First-principles data

## TaHfW2N4 (space group Pmm2, no. 25), Pmm2 chemical order, 22% hetero-pairs
rSCAN results
computed bandgap: 0.00 eV

## ordered Sc0.375In0.25Al0.375N (space group Cm, no. 8), +2.25% (010) biaxial strain, out-of-plane dimension fixed
PET-OMat-S (machine-learned potential) results
strain energy: 13.49 meV/atom
mean in-plane stress (negative in compression): 8.114 GPa

## K3NiFeO4 (space group Cmcm)
PBE+U results
a: 6.177 Å
b lattice parameter: 9.164 Å
unit cell dimension c: 10.79 Å

## 4Hb-TaS2
PBE+D3(BJ) results
density of states within about 0.4 eV of the Fermi energy: 0.507 states/eV per atom

## NdCrCo3C (space group P6/mmm, no. 191)
DFT (PBE) results
E_form: -0.04 eV atom⁻¹

## cubic Li2S, +3.6% (110) biaxial strain, out-of-plane dimension fixed
DFT (r2SCAN) results
computed minimum direct band gap: 4.402 eV

## Ir11Ni (space group P-6m2, no. 187), at 4 GPa
optB88-vdW results
density of states within about 0.4 eV of the Fermi energy: 1.282 states/eV per atom

## Sc2InGa2N5 (space group R-3m)
PET-MAD-S 1.6 (machine-learned potential) results
remark: without LO-TO splitting
highest Γ-point phonon frequency: 688 cm-1

## TiSeTe (space group P3m1, no. 156)
PBE+D3(BJ) results
density of states within about 0.2 eV of the Fermi energy: 0.424 states/eV per atom
Voigt–Reuss–Hill shear modulus: 26.87 GPa
Young's modulus (Voigt–Reuss–Hill average): 65.63 GPa
stiffness matrix element C11: 96.64 GPa
stiffness matrix element C12: 24.92 GPa
stiffness matrix element C13: 17.28 GPa

## Fe2Al (space group Cmmm, no. 65)
DFT (PBEsol) results
a: 4.021 Å
b lattice parameter: 6.989 Å
unit cell dimension c: 2.518 Å
mass density: 6.509 g/cm³
average nearest-neighbour interatomic distance: 2.386 Å

## wurtzite GaP (space group P63mc), +1% biaxial strain in the (10-10) plane
CHGNet 0.3.0 (machine-learned potential) results
cell volume per atom: 20.9 Å3/atom
experimental value: unstrained GaP (F-43m): volume 20.24 Å³/atom (diffraction)

## ZrO2 (space group Pca21)
hybrid DFT (HSE06) results
computed minimum direct band gap: 5.696 eV
experimental value: ZrO2 (monoclinic, P21/c): smallest direct gap 5.3 eV (electron energy loss spectroscopy)

## Pb2ZrSnO6 (space group P4/mmm, no. 123)
DFT (PBEsol) results
mass density: 8.626 g/cm³
average nearest-neighbour interatomic distance: 2.216 Å
a: 5.793 Å
unit cell dimension c: 4.132 Å
average nearest-neighbor distance at the 12-coordinate Pb site: 2.905 Å

## CuAu-ordered GaSb0.5As0.5, (001) biaxial strain, ε = +1%
DFT (PBE) results
strain component in the direction normal to (001): -0.885 %

## TiGa3N4 (space group Pm-3m, no. 221)
GFN1-xTB (tight binding) results
cell volume per atom: 10.0 Å3/atom

## trigonal Te
PBE+D3(BJ) results
a: 4.296 Å
unit cell dimension c: 5.955 Å
mass density: 6.676 g/cm³
experimental value: a = 4.457, c = 5.927 Å (trigonal (A8)), density 6.24 g/cm³ (hexagonal (trigonal symmetry), 298 K)